compound & symmetry & theory & volume [Å³ per atom] & experiment \\
\hline
nantokite (CuCl) & - & PET-OMAD-S (machine-learned potential) & 18.5 & volume = 19.90 Å³/atom (diffraction) \\
rhombohedral Ga₂AlScS₆ & R3 & DFT-PBE & 19.2 & - \\